Calculated properties

HSE03+SOC gives Pb7S5Se2 in C2/m a theoretical smallest direct gap of 0.201 eV. RS-DDH predicts that C20H19NO4 in P-1 has a theoretical smallest direct gap of 3.843 eV. Experiment gives HgS (α (cinnabar, hexagonal), P3121) a band gap of 2.0 eV. HSE06 gives HgS in R3m a theoretical smallest direct gap of 0.440 eV. HSE06 predicts that Cd3MgS3Se in Amm2 has a theoretical smallest direct gap of 2.229 eV, a hole mass (harmonic mean over directions) of 0.407 m_e and a median energy of the optical transitions of 6.818 eV. vdW-DF predicts that ZnBi2S4 in P-3m1 has a theoretical smallest direct gap of 0.749 eV. HSE06 predicts that As4Ba2In2Sr in C2/m ((001) in-plane biaxial strain of +2.4%) has a theoretical smallest direct gap of 0.630 eV, an energy relative to the unstrained cell of 8.566 meV/atom and a mean in-plane stress, positive in tension of 1.854 GPa. PBEsol predicts that Ca4O8SiSn in Cmmm (using the Ca4SiGeO8 cell parameters) (remark: doubtful: two programs disagree under PBEsol) has a theoretical smallest direct gap of 4.217 eV. HSE12s gives InO7ScSi2 in Imma ((001) in-plane biaxial strain of -1%) a theoretical smallest direct gap of 5.681 eV. B3LYP gives Ag2O3Si in P212121 ((001) in-plane biaxial strain of +0.75%) a theoretical smallest direct gap of 2.451 eV. DD-RSH-CAM gives C5H6N2O4 in P-1 (+3% biaxial strain in the (010) plane, other dimensions held) a theoretical smallest direct gap of 7.897 eV. As measured, unstrained BaO3Zr (cubic perovskite, Pm-3m) has a smallest direct gap of 4.86 eV (UV-visible transmittance). GW (G0W0@r²SCAN) gives BaO3Zr in I4/mcm (applied [100]–[001] shear of +2.25%) a theoretical smallest direct gap of 4.916 eV and a median energy of the optical transitions of 10.05 eV. HSE06 gives Ba4Ga6O12S in I-43m (on the lattice of Sr4Ga6O12S) a theoretical smallest direct gap of 3.719 eV and a median energy of the optical transitions of 10.58 eV. HSE06 predicts that In5Ga3As8 in Pmm2 has a theoretical smallest direct gap of 0.518 eV. Measurements on Ca3GeO (Imma) at ambient pressure find a band gap of 0.8 eV (powder, diffuse reflectance). B3LYP gives cubic antiperovskite Ca3GeO in Pm-3m (at 2 GPa) a theoretical smallest direct gap of 0.975 eV and a median energy of the optical transitions of 3.571 eV. HSE06 gives AsCuIn2Se2 in I-4m2 a theoretical smallest direct gap of 0.542 eV. M08-HX gives NaBaLaBr6 in P3 (+0.5% biaxial strain in the (0001) plane) a theoretical smallest direct gap of 7.167 eV. B3PW91 gives Cd2SSe3Sn in Cm a theoretical smallest direct gap of 2.433 eV. HSE06 predicts that Rb5AgO2Te in P4/mmm (on the lattice of Cs5AgO2Te) has a theoretical smallest direct gap of 2.150 eV. r2SCAN predicts that BBrO3Sr2 in P321 has a theoretical smallest direct gap of 3.108 eV. HSE06 gives MgBeZn4S6 in Cm (-2% uniaxial strain along [100]) a theoretical smallest direct gap of 3.813 eV, a hole mass (harmonic mean over directions) of 0.587 m_e, an energy relative to the unstrained cell of 2.327 meV/atom and a uniaxial stress, positive in tension of -1.833 GPa. evGW0@PBEsol predicts that F3HNa4 in Pm-3m has a theoretical smallest direct gap of 9.545 eV. MN12-SX gives Li2SeTeTl2 in P4mm (using the K2Li2SeTe cell parameters) a theoretical smallest direct gap of 1.591 eV. HSE06 gives LaCuSe2 in P63/mmc a theoretical smallest direct gap of 3.264 eV and a median energy of the optical transitions of 6.284 eV. PBEsol+D3 predicts that CO2-III in Cmce (+0.75% biaxial strain in the (010) plane) has a theoretical smallest direct gap of 7.152 eV.